{"compound": "orthorhombic Mn2NiAgAl4", "space_group": "Pmmm", "method": "PET-OMat-S (machine-learned potential)", "volume [Å³ per atom]": 14}
{"compound": "tetragonal Yb2SO", "space_group": "P4/mmm", "system": "(001) plane strained biaxially by +2%", "method": "GGA-PBE", "lattice constant c [Å]": 5.247, "density [g/cm³]": 8.732, "strain normal to the (001) plane [%]": -0.480}
{"compound": "BaZn2P2", "space_group": "P-3m1", "method": "LDA", "formation energy [eV per atom]": -0.7}
{"compound": "cubic ZnO", "space_group": "F-43m", "system": "(111) plane strained biaxially by +1%", "method": "PET-MAD-S 1.6 (machine-learned potential)", "volume [Å³ per atom]": 12, "measured": "unstrained ZnO (P63mc): volume = 11.90 Å³/atom (298 K, diffraction)"}